Computed values

CsK2Cl3 (Immm) was studied in HSE12, where its computed bandgap equals 6.56 eV.
Within PET-MAD-S 1.6 (machine-learned potential), a V2CuGa(0 1 0) slab (P2_1/m) (4.7 Å film) is found to have an E_surf of 2.10 J/m2.
LaPdCuSn2 (P2_1/m) was studied in r2SCAN, where its E_f equals -0.69 eV per atom.
A Ga dopant on a Zn site (Ga_Zn) (site 2 of 3) in CdZnSSe (Pmm2) (1 in 6) was studied in PET-OMat-S (machine-learned potential), where its energy of substitution equals 1.02 eV.
Within MACE-MPA-0 (machine-learned potential), a neutral Sr-site vacancy (V_Sr) (next to 4 Ge, 4 Mg and 1 Si) in Sr2Mg2SiGe (P4mm) (24-atom cell, from the pure elements) is found to have an E_form of 2.25 eV.
Pb substituting for As in Pt5NiAs (Pmmm) (1 in 4) was studied in PBEsol, where its N(E) within ~0.4 eV of E_F equals 1.113 states/eV per atom, its M_tot per cell equals 0.000 Bohr magnetons and its largest local magnetic moment (spin contribution) equals 0.653 Bohr magnetons.
Within r²SCAN+SOC, Ba2Al4Si3Ge (P-4m2) is found to have a N(E) within ~0.4 eV of E_F of 0.307 states/eV per atom.
Within HSE12s, a neutral Sc-site vacancy (V_Sc) in Sc2GeTe (R-3m) (28-atom cell) is found to have a N(E) within ~0.4 eV of E_F of 0.258 states/eV per atom.
AgCd2TlS4 (I-42m) was studied in HSE06, where its directionally averaged hole effective mass (harmonic mean) equals 0.364 m_e.
Within r2SCAN, the (10-10) surface of Sc4Zn3Si (R-3m) (4.0 Å film) is found to have a vacuum work function of 3.49 eV.
Within HSE06, a Co4Pt3Ni(0 1 0) slab (Immm) (5.6 Å film) (remark: doubtful: the cells may be in different spin or electronic states, so their differences needn't come from the stated change) is found to have a N(E) within ~0.2 eV of E_F of 0.298 states/eV per atom, a spin polarisation near the Fermi level of -6.33 % and a largest local magnetic moment (spin contribution) of 2.483 Bohr magnetons.
S substituting for As (site 2 of 3) in In6As5Sb (P-1) (1 in 10) was studied in r2SCAN, where its energy of substitution equals -1.13 eV.
Within PBEsol, a Ti4Co(1 0 0) slab (I4/m) (10.5 Å film) is found to have a N(E) within ~0.2 eV of E_F of 1.278 states/eV per atom.
A neutral I-site vacancy (V_I) (2-fold site) in Zr6CI12 (R-3) (38-atom cell, from the pure elements) was studied in WC (remark: doubtful: it includes the strain energy of another functional's geometry), where its E_form equals 3.34 eV.
Within r2SCAN, a (010) slab of AgInTiS3 (about 8 Å thick (on the ordered crystal's own axes), with Tl for the outermost In) is found to have a valence band maximum below the vacuum level of 4.22 eV.
Within LDA, Hf2PdAg3 (P4mm) is found to have a N(E) within ~0.4 eV of E_F of 0.426 states/eV per atom.
a SrScCuSeTe2(1 1 0) slab (Cmcm) (7.9 Å film) was studied in TM (remark: doubtful: it includes the strain energy of another functional's geometry), where its E_surf equals 0.62 J/m2.
A neutral In interstitial (In_i) in Mg7In (C2/m) (32-atom cell) was studied in LDA, where its N(E) within ~0.4 eV of E_F equals 0.393 states/eV per atom.
Within r2SCAN, Si2C3 (Cm) is found to have an average distance from Si to its 3 nearest neighbors of 1.880 Å.
The (101) surface of Hf5SnSb2 (I4/mcm) (7.5 Å film) was studied in r2SCAN, where its N(E) within ~0.2 eV of E_F equals 0.896 states/eV per atom.
Within PBEsol, Ti13Ni2 (P-1) is found to have a N(E) within ~0.4 eV of E_F of 1.315 states/eV per atom, a Hill shear modulus of 38.80 GPa, an E_Hill of 105.5 GPa, a Poisson's ratio from the Hill-averaged bulk and shear moduli of 0.359, a polycrystalline longitudinal elastic wave velocity v_l of 5.813 km/s and a polycrystalline transverse sound velocity of 2.724 km/s.
A two-dimensional crystal of NbSiSe (P4/nmm) (1 layer) was studied in r2SCAN (remark: doubtful), where its vacuum work function equals 4.61 eV.
As measured, RbGd2CuS4 (Cmcm) has a = 4.003, b = 13.71, c = 13.815 Å (153 K, diffraction, on the paper's own axes). RbGd2CuS4 (Cmcm) was studied in PBEsol, where its lattice parameter a equals 3.954 Å, its b-axis length equals 13.69 Å and its c equals 13.61 Å.
AgGeTaO5 (C2/c) was studied in r2SCAN, where its lattice parameter a equals 6.902 Å, its b-axis length equals 9.018 Å and its c equals 7.465 Å.
KY2MnO5 (Immm) was studied in r²SCAN+rVV10, where its N(E) within ~0.4 eV of E_F equals 0.167 states/eV per atom, its spin polarisation near the Fermi level equals 100 % and its largest local magnetic moment (spin contribution) equals 3.392 Bohr magnetons.
Ga5PAs2Sb2 (I-4m2) was studied in SevenNet-0 (machine-learned potential) (remark: without LO-TO splitting), where its maximum zone-center phonon frequency (no LO-TO splitting) equals 297 cm^-1.
Within WC, a Cd6S5Te(1 0 0) slab (C2) (12.6 Å film) is found to have a CBM depth below vacuum of 4.20 eV.
Te substituting for Se in MgAl2Se4 (I-42m) (1 in 20) was studied in LDA (remark: doubtful: it includes the strain energy of another functional's geometry), where its energy of substitution equals 0.88 eV.
Within OFR2, a Bi dopant on a S site (Bi_S) in CuCNS (P6_3mc) (1 in 8) (remark: doubtful) is found to have a M_tot per cell of 0.187 Bohr magnetons and a largest local magnetic moment (spin contribution) of 0.047 Bohr magnetons.
Experimentally, undoped Ag3PS4 (Pmn21) has a band gap of 2.43 eV (powder, diffuse reflectance). Within r2SCAN, a Se dopant on a S site (Se_S) (site 2 of 3) in silver tetrathiophosphate (Pmn2_1) (1 in 16) is found to have a computed max. energy gap near E_F of 1.468 eV and a computed energy separation between the highest filled and lowest empty states of 1.468 eV.
Within r²SCAN+D3(BJ)-ATM, a TlSe-type In0.5Ga0.5Se(1 0 0) slab (4.0 Å film) is found to have a valence band maximum below the vacuum level of 5.55 eV.
Within r²SCAN+SOC, a neutral In interstitial (In_i) in Ag9In2Ga (P4/mmm) (24-atom cell) (remark: doubtful) is found to have a N(E) within ~0.4 eV of E_F of 0.259 states/eV per atom.